{"formula": "tetragonal HfTi2AlB", "sg": "P4/mmm, tetragonal", "xc": "PBEsol+DMFT", "largest lasting moment of a d shell in the paramagnet [μB]": 0.145, "largest instantaneous moment of a d shell [μB]": 1.595, "mass enhancement of the quasiparticles": 1.154}
{"formula": "tetragonal Hf2Ti2CN3", "sg": "P4mm, tetragonal", "xc": "hybrid DFT (HSE06)", "calculated band gap [eV]": 0.00}
{"formula": "half-Heusler TiPtGe", "sg": "F-43m, cubic", "case": "+1.5% equibiaxial strain in (110)", "xc": "DFT (r2SCAN)", "energy relative to the unstrained cell [meV/atom]": 6.583, "mean in-plane stress, positive in tension [GPa]": 4.043}
{"formula": "trigonal Hf2ZrSnSe8", "sg": "P3m1, trigonal", "xc": "HISS+SOC", "calculated band gap [eV]": 1.12}
{"formula": "rhombohedral CdSrICl3", "sg": "R3m, rhombohedral", "xc": "DFT (r2SCAN)", "mean electron mass [electron masses]": 0.56}
{"formula": "K2PbHfTe4", "sg": "P2/m", "case": "at 0.5 GPa", "xc": "DD-PBE0", "calculated band gap [eV]": 0.86}
{"formula": "zinc-blende CdS", "sg": "F-43m", "xc": "PET-OMat-S (machine-learned potential)", "volume [Å³ per atom]": 26.1, "experiment": "volume 24.81 Å³/atom (diffraction)"}
{"formula": "monoclinic Sc6In2GaS3", "sg": "C2/m, monoclinic", "xc": "OFR2", "density of states within about 0.4 eV of the Fermi level [states/eV per atom]": 0.471, "energy of mixing from Sc2InS and Sc2GaS in the R-3m structure [meV/atom]": 18.34}